First-principles data

Cd2SeTe (space group P3m1), -3% strain along [1-100], no Poisson relaxation
functional: bond-order (force field)
strain energy: 5.190 meV per atom
longitudinal stress in uniaxial tension (+) or compression (−): -1.926 GPa

F2GeO4V2 (space group Pnma)
functional: vdW-DF-C09
net spin moment: 0.44 μB/atom

4H-CSi, under biaxial strain of +2% in the (11-20) plane, other dimensions fixed
functional: GW (G₀W₀@PBEsol)
calculated minimum direct energy gap: 4.106 eV
experimental value: unstrained CSi (3C, F-43m): smallest direct gap 6.0 eV (298 K)

TiGe2O6 (space group C2), on the lattice of TiSi2O6
functional: DFT-PBEsol
remark: doubtful
CBM effective mass: 1.19 m_0

rutile HfO2 (space group P42/mnm)
functional: DFT-PBE
volume per atom: 12.7 Å³/atom
experimental value: HfO2 (P21/c): volume 11.53 Å³/atom (diffraction)

HfPt2SSe5, nanosheet, uniaxial ε = +2% along the shortest lattice translation
functional: DFT-PBE
in-plane lateral strain: -0.500 %

MoSSe, sheet, +2% biaxial strain in its plane
functional: GFN1-xTB (tight binding)
remark: without LO-TO splitting
top zone-centre optical mode: 367 cm^-1

Hf3Si8Ta5 (space group Pm)
functional: SCAN
DOS within ~0.4 eV of EF: 0.450 states/eV per atom